Simulation summary

When RuNiGe4 (ruthenium nickel germanide) in R-3m is calculated with PET-OMat-S (machine-learned potential), the volume is 16.6 Å³/atom.
When zincblende gallium monoarsenide in F-43m is calculated with PBEsol, the volume is 22.7 Å³/atom. As measured, it has a volume of 22.59 Å³/atom (diffraction).
When Mg3Sn2SiN6 in P31m is calculated with SCAN, the volume is 12.7 Å³/atom.
We ran SevenNet-l3i5+D3(BJ) (machine-learned potential) on Ta3SbN4O4 in Cm and found that its volume is 13.7 Å³/atom.
We ran PBEsol on Sc2GaN3 (scandium gallium nitride) in I4/mmm and found that its volume is 10.7 Å³/atom.
When CdPbCs2Br3Cl3 in Cmmm is calculated with PET-OMat-S (machine-learned potential), the volume is 36.7 Å³/atom.
We ran PBE+D3(BJ) on HfZrTa2Te8 (hafnium zirconium tantalum telluride) in P2/m and found that its volume is 26.7 Å³/atom.
We ran SevenNet-l3i5 (machine-learned potential) on ordered W0.5Mo0.5Si2 in Cmmm and found that its volume is 13.6 Å³/atom.
We ran PET-OMat-S (machine-learned potential) on WAlBi intermetallic in I4mm and found that its volume is 19.0 Å³/atom.
We ran AM05 on Mg6As2PBr3 in R32 and found that its volume is 26.0 Å³/atom.
We ran SevenNet-l3i5 (machine-learned potential) on zincblende Sn0.5Ge0.5 and found that its volume is 28.9 Å³/atom.
We ran PBEsol on Pb2SnSe3 in P-3m1 and found that its volume is 27.7 Å³/atom.
We ran PET-MAD-S 1.6 (machine-learned potential) on SnZnMgSiN4 in I-4 and found that its volume is 12.0 Å³/atom.
When CdZnCl4 in C2/m is calculated with MACE-MPA-0+D3(BJ) (machine-learned potential), the volume is 23.1 Å³/atom.
When VNb2Ta3AsP5 in Cm is calculated with MACE-MPA-0 (machine-learned potential), the volume is 15.5 Å³/atom.
We ran GFN1-xTB (tight binding) on AlGa4P4As in Cm and found that its volume is 22.4 Å³/atom.
We ran r2SCAN on ScInAl2O6 (scandium indium aluminum oxide) in R3 and found that its volume is 10.0 Å³/atom.
When hexagonal cadmium(II) telluride is calculated with bond-order (force field), the volume is 34.1 Å³/atom. Experimentally, CdTe (F-43m) has a volume of 34.01 Å³/atom (diffraction).
We ran PBEsol on carbon in R-3 and found that its volume is 5.5 Å³/atom. Experimentally, C (Fd-3m) has a volume of 5.67 Å³/atom (323 K, diffraction).
When Li8HfO6 (lithium hafnium oxide) in R-3 is calculated with PBEsol, the volume is 8.7 Å³/atom.
We ran PBEsol on NbNiAl2 intermetallic in I-4m2 and found that its volume is 14.4 Å³/atom.
When AlIn2AsSb2 in P3m1 is calculated with PET-MAD-S 1.6+D3(BJ) (machine-learned potential), the volume is 30.3 Å³/atom.
When ordered Ga0.5Al0.5N in Pmn2_1 is calculated with PET-OMAD-S (machine-learned potential), the volume is 10.9 Å³/atom.
We ran MACE-MPA-0 (machine-learned potential) on TiTaO4 (titanium tantalum oxide) in P4/mmm and found that its volume is 10.1 Å³/atom.
We ran PET-MAD-S 1.6 (machine-learned potential) on PdAuSn2 intermetallic in P-3m1 and found that its volume is 21.4 Å³/atom.
We ran r2SCAN on Al8InScY2N12 in Cm and found that its volume is 12.0 Å³/atom.
When dinickel boride in I4/mcm is calculated with MACE-MPA-0 (machine-learned potential), the volume is 8.8 Å³/atom. Measurements on it find a volume of 8.82 Å³/atom (diffraction).
When La4O2Se3S in Pmc2_1 is calculated with PBEsol, the volume is 24.2 Å³/atom.
When Al8Cu4NiCoPt2 in Fmm2 is calculated with revPBE, the volume is 13.5 Å³/atom.
When BaSrSnPbO6 in F-43m is calculated with MACE-MPA-0 (machine-learned potential), the volume is 15.2 Å³/atom.
We ran PBE on MoVTaTiSi8 in Pmm2 and found that its volume is 14.2 Å³/atom.
When B1 indium mononitride is calculated with r2SCAN, the volume is 12.7 Å³/atom. Experimentally, InN (P63mc) has a volume of 15.39 Å³/atom (diffraction).